Computed values

Compound & Space group & System & lab value & Theory & Remark & Effective mass of electrons [m₀] \\
\hline
hexagonal molybdenum ditelluride & - & - & - & LDA & - & 0.43 \\
realgar (arsenic monosulfide) & #14 & [010]–[001] shear strain: +5.4% & - & LDA & - & 0.79 \\
YAg2AlH8 & I-4 & - & - & LDA & - & 0.32 \\
hexagonal CdH₂O₂ & - & - & - & revTPSS & - & 0.31 \\
monoclinic Sn₄S₇Se & #8 & uniaxial strain ε = -2% along [001] & - & LDA & - & 0.31 \\
Sb2S3 & - & sheet, -2% uniaxial strain in its plane, at right angles to a shortest lattice vector & - & GGA-PBEsol & - & 0.19 \\
Be2YN2Cl & P-6m2 & - & - & GGA-PBEsol & - & 1.03 \\
tetragonal HfZr₂GeO₈ & #115 & at 10 GPa & - & GLLB-SC & - & 0.45 \\
orthorhombic Cd₄HgS₅ & #44 & - & - & LDA & - & 0.06 \\
orthorhombic Ge₂Si & #44 & at 4 GPa & - & GGA-PBEsol & doubtful & 0.25 \\
HfSn₃Se₆S₂ & - & 2D form, in-plane ε_xx = ε_yy = -1.5% & - & GGA-PBE & doubtful: the gap is so narrow that the bands may be inverted & 0.37 \\
tetragonal GaAl₃P₂Sb₂ & #115 & - & - & GGA-PBE & - & 0.14 \\
SnGe5N8 & Pm & - & - & r²SCAN & - & 0.23 \\
monoclinic Zn₂SnGeO₆ & #12 & uniaxial strain ε = +1% along [001] & - & r²SCAN & - & 0.25 \\
orthorhombic HfZrGe₂O₈ & #25 & - & - & GGA-PBE & - & 0.44 \\
YLuTa2O8 & C2 & +2.4% biaxial strain in the (001) plane & - & mBJ & - & 2.01 \\
rhombohedral BiAlO₃ & #160 & ε_biax = +1% in the (0001) plane & - & LDA & - & 0.26 \\
tetragonal Na₃V₆N₁₁ & #100 & uniaxial strain ε = -3% along [100] & - & GGA-PBEsol & - & 1.64 \\
tetragonal InLaNb₂O₇ & #119 & - & - & GGA-PBEsol & doubtful: the gap is so narrow that the bands may be inverted & 0.50 \\
rhombohedral Zn₅STe₄ & #160 & - & - & GGA-PBEsol & - & 0.11 \\
cuprite (copper(I) oxide) & - & (001)-plane biaxial strain: +2.4%, cell clamped out of plane & unstrained Cu2O (cuprite, Pn-3m): electron mass 0.99 m_e & MS2 & - & 0.96 \\
rhombohedral Na₂Li₂OTe & #166 & - & - & GGA-PBEsol & - & 0.25 \\
BiSb₅Te₉ & - & 2D form, uniaxial strain ε_yy = -1%, y in-plane and ⊥ shortest lattice vector & - & GGA-PBE & - & 0.10 \\
maricite sodium manganese(II) phosphate & - & ε_biax = -0.5% in the (100) plane & - & r²SCAN & not the ground state & 0.46 \\
BeZn2S2Se & Imm2 & - & - & GGA-PBEsol & - & 0.20 \\
orthorhombic Au₃TaS₂Te₂ & #35 & (010)-plane biaxial strain: -2.4%, cell clamped out of plane & - & GGA-PBE & - & 0.25 \\
rhombohedral WMoS₄ & #160 & ε_biax = -1.2% in the (0001) plane & - & GFN1-xTB (tight binding) & doubtful: it relaxed to a cell whose proportions differ from the given one's by over 8% & 0.93 \\
orthorhombic BaSr₂Ti₃O₉ & #65 & - & - & GGA-PBE & - & 0.59 \\
chalcopyrite-type ZGP & - & uniaxial strain ε = +1% along [001] & - & WC & - & 0.35 \\
monoclinic MgZrTa₂O₈ & #8 & - & - & GGA-PBE & - & 1.44 \\
orthorhombic gadolinium scandate & - & - & - & MS2 & - & 3.18 \\
PbO (lead monoxide) & - & 2D form, uniaxial strain ε_yy = -2.4%, y in-plane and ⊥ shortest lattice vector & - & r²SCAN & - & 0.39 \\